[DFT-r2SCAN] ZnSnP₂ (zinc tin diphosphide) in P4̄m2, #115, temperature: 300, grain: 20: lattice contribution to the c-axis thermal conductivity at 300 K from Boltzmann transport theory at the r2SCAN level = 44.86 W/(m·K) [expt.: ZnSnP2 (I-42d): thermal conductivity 4.2 W/(m K) (polycrystal, 300 K, flash thermal diffusivity)]
[r2SCAN+rVV10] BeSi₃B₂₁As₃ in P1, #1: formation energy from the elements = -0.1 eV per atom
[DFT-HSE06] zinc-blende ZnSe: Nv*K* (electrons, HSE06) = 0.9, smallest principal electron effective mass (HSE06) = 0.14 m₀, HSE06 electron effective mass along the heaviest direction = 0.14 m₀, assured electron Fermi-surface complexity factor Nv*K* at the HSE06 level = 0.9, assured electron DOS mass mde calculated with the HSE06 hybrid functional = 0.14 m₀, HSE06 minimum same-k energy spacing from the lowest conduction band to the next near the conduction band minimum (up to 5 eV) = 4.36 eV
[r2SCAN+U] AlWO₃ in R3c, #161: largest local moment = 1.47 Bohr magnetons, Js = 0.00 T, lowest energy among non-FM spin configurations, referenced to FM = -21 meV per magnetic atom
[DFT-r2SCAN] ordered PtSe₀.₅S₀.₅ in P4̄m2, #115: calculated band-gap energy = 0.4 eV
[r2SCANh] SrTeO₃ (strontium tellurite) in C2/c, #15: magnetization M = 0.0 μB per atom
[DFT-r2SCAN] LuScO₃ (lutetium scandium oxide) in P6₃cm, #185, (112̄0)-oriented surface: surface formation energy = 1.2 J m-2
[Boltzmann equation in the hybrid HSE06, with Al's mass set to 69.7] Ga₄Al₃Ge₁₄P₇ in Pmm2, #25, temperature: 300, mass of: Al, mass: 69.7: relative coherence contribution to the lattice thermal conductivity at 300 K (BTE, HSE06, mass of one element modified) = 1.47 %, proportion of heat-carrying phonon scattering due to 4-phonon interactions at 300 K (Peierls-Boltzmann equation, HSE06 hybrid functional, one element assigned a different mass) = 7.7 %, MFP above which phonons carry half of the heat at 300 K (HSE06 Boltzmann transport, mass of one element altered) = 410.3 nm, a-axis phonon thermal conductivity κph at T = 300 K from HSE06 Boltzmann transport with one element's mass artificially changed = 42.64 W/(m·K), BTE-calculated LTC along the b axis at 300 K using the HSE06 hybrid functional with one element assigned a different mass = 27.82 W/(m·K), lattice thermal conductivity along the c axis at 300 K (BTE, HSE06) with the atomic mass of one element altered = 34.22 W/(m·K)
[revTPSS] Mg₄IrPd in I422, #97: formation energy from the elements = -0.3 eV per atom
[perturbation theory (r2SCAN)] AuAsTe in C2/c, #15, temperature: 600, bands: hse06, carriers: holes, doping: 19: electronic relative permittivity εel provided to AMSET = 30.2
[r2SCAN+rVV10] Sr₂LaO₃ in R3̄m, #166: volume per atom = 19 Å³ per atom
[DFT-r2SCAN] CuAlSi₂As₄ in I4̄2m, #121: density ρ = 4.40 g/cc, E_hull (compound itself excluded from the hull) = 33 meV/atom, crystal binding energy relative to isolated atoms = 3.75 eV per atom
[r2SCAN+U] Zn₄MnO₅ in I4̄, #82: volume per atom = 12 Å³ per atom
[r2SCAN+rVV10] KGeSb in R3̄m, #166: volume per atom = 32 Å³ per atom
[at 0 K, r2SCAN] Ba₂Al₆SnTe₁₂ in C2, #5: largest component of the clamped Pockels tensor = 20.69 pm/V, maximum clamped n³r/ε (ε along the applied field) = 18.82 pm/V, clamped n³r along the optimal direction = 369.7 pm/V
[the Boltzmann equation for a metal (on r2SCAN's electron-phonon coupling, with PBEsol's spin-orbit correction)] CaMg5Au in Cmcm, spin-orbit: if heavy: phonon-limited electrical resistivity at 300 K (r2SCAN, including any spin-orbit correction) = 13.50 uOhm cm, minimum over directions of the phonon-limited resistivity ρ at 300 K (r2SCAN, with SOC correction if any) = 10.17 uOhm cm, r2SCAN electrical resistivity anisotropy ratio (max/min, including any SOC correction) = 1.85, electron λ_mfp (300 K, r2SCAN, any SOC correction applied) = 12.8 nm, Drude scattering time τ at 300 K = 15.7 fs, r2SCAN square-wire resistivity ρ (w = 8 nm, T = 300 K, any SOC correction included) = 20.6 uOhm cm